Computed values

We ran DFT (PBEsol) on intermetallic TaMoAuAl₅ [Pmm2, orthorhombic] ((100) plane strained biaxially by -0.5%) and found that its average volume per atom is 15.3 Å³/atom.
When C₈H₁₀N₂O₆ [P1, triclinic] (-1.2% [100] uniaxial strain) is calculated with r2SCAN+D3(BJ), the average volume per atom is 8.9 Å³/atom. When unstrained C8H10N2O6 (P1) is measured, the volume is 9.63 Å³/atom (293 K, diffraction).
We ran HSE06 hybrid DFT on Ba2ZrS2Te2 [I4/mmm] and found that its a-axis length is 5.027 Å, its c lattice constant is 17.48 Å, its mass density is 5.153 g cm⁻³, its average nearest-neighbor distance is 2.884 Å, its shortest Te–X distance (X in the first shell) is 2.923 Å and its maximum first-shell bond length around tellurium is 2.923 Å.
We ran r2SCAN meta-GGA on Ga₇P₅Sb₂ [R3m, rhombohedral] and found that its mass density is 4.665 g cm⁻³, its average nearest-neighbor distance is 2.393 Å, its a-axis length is 3.990 Å, its c lattice constant is 68.66 Å and its average distance from the Ga site to its 4 nearest neighbors is 2.449 Å.
We ran PET-OMat-S (machine-learned potential) on Ba₂ScNbO₆ (barium scandium niobium oxide) [Amm2, orthorhombic] ((010) plane strained biaxially by -3%) and found that its average volume per atom is 14.1 Å³/atom.
When CdHg3Mg4S2Se6 [Cm] is calculated with N12-SX, the computed bandgap energy is 1.18 eV.
We ran r2SCAN meta-GGA on Na3Li3Zn2NiO6 [P31m] and found that its magnetic moment per atom is 0.13 Bohr magnetons per atom.
We ran PET-MAD-S 1.6+D3(BJ) (machine-learned potential) on Ga₄PAsBiSb [Pm, monoclinic] and found that its incompressibility is 57 GPa.
When AgCuBi₂O₂S₂ [P4̄m2, tetragonal] is calculated with HSE06+D3(BJ), the electron band mass is 0.29 m_e.
We ran LDA (VWN) on intermetallic GdSn₃ [P4/mmm, tetragonal] (-1.5% [110] uniaxial strain) and found that its magnetic moment per atom is 0.00 Bohr magnetons per atom.
We ran DFT (PBEsol) on Y2PdZnO6 [R-3] and found that its G_Hill is 41.77 GPa, its VRH Young's modulus is 112.2 GPa, its C11 is 257.1 GPa, its C12 is 153.9 GPa and its C13 is 76.70 GPa.
We ran DFT (PBEsol) on UCuP2 [I4/mmm] and found that its ΔH_f is -0.66 eV/atom.
When CaMg2S3 [C2/c] is calculated with HSE06 hybrid DFT, the ΔH_f is -1.80 eV/atom.
When Pu₄As₃P [Pm3̄m, cubic] ((001) plane strained biaxially by +0.5%) is calculated with optB86b-vdW+SOC, the DOS near E_F (about ±0.2 eV) is 3.192 states/eV per atom, the highest spin moment of any atom is 4.467 Bohr magnetons and the highest atom-resolved orbital moment m_L in absolute value is 2.928 Bohr magnetons.
When alpha-PbO2-type SnO₂ [Pbcn, orthorhombic] ((100) plane strained biaxially by -3%) is calculated with DFT (PBEsol), the directional harmonic mean hole mass ⟨1/m_h*⟩⁻¹ is 1.275 m_e, the median photon energy of the optical transitions is 8.525 eV, the total energy per atom referenced to zero strain is 15.35 meV per atom and the mean in-plane stress σ_∥ (positive = tensile) is -6.771 GPa.
We ran r2SCAN meta-GGA on intermetallic Fe₃Co [Immm, orthorhombic] ((010) plane strained biaxially by +1.5%) and found that its a-axis length is 2.875 Å, its cell length b is 3.970 Å, its c lattice constant is 8.208 Å, its mass density is 8.028 g cm⁻³, its average nearest-neighbor distance is 2.452 Å and its shortest Fe–X distance (X in the first shell) is 2.451 Å.